{"formula": "C14H16Cu2N8S4", "sg": "P-1", "case": "at 2 GPa", "xc": "r2SCAN+rVV10", "volume per atom [A^3/atom]": 10, "experiment": "C14H16Cu2N8S4 (P-1) at ambient pressure: volume = 11.05 Å³/atom (100 K, diffraction)"}
{"formula": "Ta2Sn3S6Se4", "sg": "P3m1", "xc": "r2SCAN+rVV10", "volume per atom [A^3/atom]": 23}
{"formula": "alpha-diplatinum silicide", "case": "(100) biaxial strain, ε = +3.6%", "xc": "HSE06", "volume per atom [A^3/atom]": 16, "experiment": "unstrained Pt2Si (I4/mmm): volume = 15.49 Å³/atom (diffraction)"}
{"formula": "MnP-type vanadium monosulfide", "xc": "PBEsol", "volume per atom [A^3/atom]": 13, "experiment": "volume = 14.11 Å³/atom (diffraction)"}
{"formula": "PtAu", "sg": "R-3m", "xc": "PBEsol", "volume per atom [A^3/atom]": 16}
{"formula": "FeCo2Ga", "sg": "Fm-3m", "xc": "r2SCAN", "volume per atom [A^3/atom]": 11, "experiment": "volume = 11.80 Å³/atom (diffraction)"}
{"formula": "Ba5Mg", "sg": "C2/m", "xc": "PET-OMat-S (machine-learned potential)", "volume per atom [A^3/atom]": 57}
{"formula": "NiSb2Se6", "sg": "C2/m", "xc": "rVV10", "volume per atom [A^3/atom]": 25}
{"formula": "La4GeSi3", "sg": "Pmm2", "case": "(001) biaxial strain, ε = -1.5%", "xc": "r2SCAN", "volume per atom [A^3/atom]": 26}
{"formula": "Zr3Co4Si4", "sg": "Immm", "case": "(001) biaxial strain, ε = -2.4%", "xc": "r2SCAN", "volume per atom [A^3/atom]": 13}
{"formula": "MoTlCl6", "sg": "Fm-3m", "xc": "WC", "volume per atom [A^3/atom]": 41}
{"formula": "Sn2Ge3Se3Te2", "sg": "R-3m", "xc": "r2SCAN", "volume per atom [A^3/atom]": 26}
{"formula": "Mg3Al2Se6", "sg": "R3", "xc": "HSE06", "volume per atom [A^3/atom]": 26}
{"formula": "Ag2GeS3", "sg": "Cmc21", "case": "-3.6% strain applied along the [010] axis", "xc": "HSE06", "volume per atom [A^3/atom]": 22, "experiment": "unstrained Ag2GeS3 (Cmc21): volume = 22.06 Å³/atom (diffraction)"}
{"formula": "Lu3YO6", "sg": "R-3", "xc": "SevenNet-0 (machine-learned potential)", "volume per atom [A^3/atom]": 14}
{"formula": "Mg2CdI6", "sg": "C2/m", "case": "at 2 GPa", "xc": "rev-vdW-DF2", "volume per atom [A^3/atom]": 32}
{"formula": "CsCoO2", "sg": "Fd-3m", "xc": "r2SCAN+rVV10", "volume per atom [A^3/atom]": 19}
{"formula": "HfNbInC", "sg": "P-3m1", "xc": "r2SCAN", "volume per atom [A^3/atom]": 17}
{"formula": "Ca2Pb3O8", "sg": "C2/m", "xc": "SevenNet-l3i5 (machine-learned potential)", "volume per atom [A^3/atom]": 16}
{"formula": "USSe", "sg": "Pnma", "xc": "CHGNet 0.3.0 (machine-learned potential)", "volume per atom [A^3/atom]": 22}
{"formula": "CsAgAu2Se2", "sg": "C2/m", "xc": "r2SCAN", "volume per atom [A^3/atom]": 32}
{"formula": "vanadium ditelluride", "sg": "P63mc", "case": "(0001) biaxial strain, ε = +0.75%", "xc": "rev-vdW-DF2", "volume per atom [A^3/atom]": 25, "experiment": "unstrained VTe2 (C2/m): volume = 24.47 Å³/atom (diffraction)"}
{"formula": "Heusler Co2MnGa", "xc": "PET-OMat-S (machine-learned potential)", "volume per atom [A^3/atom]": 12}
{"formula": "Fe4Cu3Pt2", "sg": "Imm2", "xc": "PBEsol", "volume per atom [A^3/atom]": 12}